Calculated properties

filled skutterudite CeFe4P12 (space group Im-3)
functional: revPBE
net magnetic moment μ: 0.0 μB per atom

TiFe (space group Pm-3m)
functional: rVV10
bulk modulus K: 195 GPa

V6O13 (space group C2/m)
functional: BLYP
polycrystalline shear modulus G: 56.2 GPa
Young's modulus (isotropic average): 148 GPa
isotropic Poisson ratio ν: 0.313
elastic constant C11: 266 GPa
elastic constant C12: 153 GPa
elastic constant C13: 85.0 GPa

NiPS3 (space group C2/m)
functional: RPBE
remark: it relaxed far from the starting structure
formation energy per atom: -0.2 eV/atom

rhombohedral BiI3
functional: revPBE
remark: it relaxed far from the starting structure
formation energy per atom: -0.5 eV/atom
experimental value: formation enthalpy -151 kJ/mol (298 K)

orthorhombic AlOCl (space group Pmmn)
functional: HSE06
calculated min. direct gap: 7.48 eV

defect chalcopyrite HgGa2S4, r2SCAN-optimized structure
functional: HSE06 with spin-orbit coupling
calculated E_gap: 2.6 eV
experimental value: band gap 2.84 eV

orthorhombic PbFeO(BO3) (space group Pnma)
functional: r2SCANh
bulk modulus K: 74 GPa